DFT results

optB88-vdW predicts that W₁₀O₂₉ [P2/m] has a near-Fermi-level density of states (DOS, window half-width ≈ 0.4 eV) of 0.110 states/eV per atom.
MS1 predicts that orthorhombic CoMnSi [Pnma] (+3% biaxial strain parallel to (001)) has a near-Fermi-level density of states (DOS, window half-width ≈ 0.4 eV) of 0.363 states/eV per atom, a degree of spin polarisation around EF of -25.33 % and a maximum local spin moment of 3.297 Bohr magnetons. Measurements on unstrained CoMnSi (Pnma) find an ordered moment of 2.2 μB (for Mn, roughly, in the non-collinear state).